DFT results

[PET-OMAD-S (machine-learned potential)] monoclinic niobium diphosphide in C2/m, monoclinic: volume per atom = 15.6 Å³/atom
[PET-OMat-S (machine-learned potential)] rock-salt yttrium arsenide, biaxially strained by -3% in the (001) plane: volume per atom = 23.5 Å³/atom; vs observed: unstrained YAs (Fm-3m): volume = 24.21 Å³/atom (diffraction)
[PET-OMAD-S (machine-learned potential)] alpha-MgH2 in P42/mnm, +0.5% uniaxial strain along [110]: volume per atom = 10.1 Å³/atom; vs observed: unstrained MgH2 (P42/mnm): volume = 10.27 Å³/atom (diffraction)
[DFT (PBEsol)] trigonal ordered AlSb0.5P0.5 in P3m1, trigonal: volume per atom = 24.6 Å³/atom
[revPBE] nitratine (sodium nitrate) in R-3c, rhombohedral: volume per atom = 14.0 Å³/atom; vs observed: volume = 12.50 Å³/atom (diffraction)
[revPBE] cubic AgCuIn in F-43m, cubic: volume per atom = 20.7 Å³/atom
[rSCAN] cubic aluminum antimonide, under uniaxial strain of -3% in the [110] direction: volume per atom = 29.1 Å³/atom; vs observed: unstrained AlSb (F-43m): volume = 28.86 Å³/atom (diffraction)
[PET-OMAD-S (machine-learned potential)] C15 HfNi2 in Fd-3m, cubic: volume per atom = 13.3 Å³/atom; vs observed: volume = 13.72 Å³/atom (diffraction)
[DFT (PBEsol)] orthorhombic NbTiMo2 in Cmmm, orthorhombic: volume per atom = 15.8 Å³/atom
[WC] icosahedral boron arsenide (B6As): volume per atom = 9.2 Å³/atom
[DFT (PBEsol)] cubic LiAg3 in Pm-3m, cubic: volume per atom = 15.9 Å³/atom
[DFT (PBEsol)] cubic Rb2NaRhF6 in Fm-3m, cubic: volume per atom = 15.3 Å³/atom; vs observed: volume = 15.31 Å³/atom (diffraction)